- VNbO4 (space group Imm2, #44), (100) facet, 8.0 Å slab: optB88-vdW largest atomic spin magnetic moment 1.747 Bohr magnetons
- MnP-type PdSi, (010) facet, 6.9 Å slab: DFT (PBEsol) ⟨dNN⟩ 2.378 angstrom, slab thickness d between the centres of the outermost atoms 4.949 angstrom, minimum interatomic distance 2.352 angstrom
- HfNbCN (space group P4/mmm, #123): DFT (PBEsol) mean density of states in a window of roughly ±0.4 eV centred on EF 0.343 states/eV per atom
- GeFe2O4 (space group Fd-3m, #227): DFT (PBE) volume 10.8 A^3/atom; vs expt.: volume 10.63 Å³/atom (diffraction)
- CoNiSi2 (space group Pmn21), (100) surface, 6.3 Å film: DFT (PBE) mean density of states in a window of roughly ±0.2 eV centred on EF 0.518 states/eV per atom
- HfNF (space group Pmn21, #31): SevenNet-0 (machine-learned potential) volume 13.9 A^3/atom
- Ru2GeSi (space group P21, #4): DFT (r2SCAN) theoretical lowest direct band-gap energy E_dir 0.343 eV; vs expt.: RuSi0.5Ge0.5 (alloy, P213): band gap 0.2 eV (electrical transport)
- CsRbCl2 (space group P4/mmm): PET-OMat-S (machine-learned potential) bulk elastic modulus 13 GPa
- MoO3-II (space group P21/m), sheet, 2 layers: WC theoretical lowest direct band-gap energy E_dir 2.550 eV; vs expt.: MoO3 (orthorhombic alpha-MoO3, Pnma): smallest direct gap 3.2 eV (nanostructure, diffuse reflectance spectroscopy)
- Cd3TeSe2 (space group Cmc21, #36): MACE-MPA-0 (machine-learned potential) E_form -0.58 eV atom⁻¹
- YLuO3 (space group P3m1, #156), (11-20) facet, 5.5 Å slab: DFT (r2SCAN) conduction band minimum below the vacuum level 1.40 eV
- BiSbS3 (space group R3m): PBE0@PBE theoretical lowest direct band-gap energy E_dir 1.315 eV
- B2O3 (space group R-3c, #167), two-dimensional structure, 2L: DFT-LDA effective mass of electrons 0.56 mₑ
- Nb2CN (space group R-3m, #166), zirconium-on-niobium substitution, 1 in every 14 substituted: MACE-MPA-0 (machine-learned potential) substitution energy -1.35 eV
- Ti3O5 (space group Cmcm): DFT (r2SCAN) mean density of states in a window of roughly ±0.4 eV centred on EF 0.411 states/eV per atom, spin polarisation of the electronic states near the Fermi level 73.12 %, largest atomic spin magnetic moment 0.485 Bohr magnetons
- MoPt (space group Pmma, #51), (001) facet, 14.7 Å slab: r2SCAN+rVV10 mean density of states in a window of roughly ±0.2 eV centred on EF 0.754 states/eV per atom
- Pd2Ni3 (space group C2/m, #12): MACE-MPA-0 (machine-learned potential) E_form 0.04 eV atom⁻¹
- Mn3Fe (space group Pm-3m, #221): PET-OMat-S (machine-learned potential) E_form -0.03 eV atom⁻¹
- hcp Tc (space group P63/mmc, #194): DFT (PBEsol) mean density of states in a window of roughly ±0.2 eV centred on EF 0.970 states/eV per atom, mean Fermi velocity ⟨vF⟩ 5.174 10⁵ m/s
- β-Nb2N (space group P-31m, #162): DFT (PBE) mean density of states in a window of roughly ±0.4 eV centred on EF 0.431 states/eV per atom
- Ni4Pt2GeSi5 (space group Pm): SevenNet-0 (machine-learned potential) bulk elastic modulus 152 GPa
- InAlS3 (space group R3c, #161): DFT (r2SCAN) volume 19.6 A^3/atom
- LaRu2P2 (space group I4/mmm, #139), antimony-on-phosphorus substitution, 1 in every 10 substituted: DFT (r2SCAN) mean density of states in a window of roughly ±0.4 eV centred on EF 0.464 states/eV per atom
- α-cristobalite-like CO2, (101) facet, 9.9 Å slab: DFT-LDA conduction band minimum below the vacuum level 5.08 eV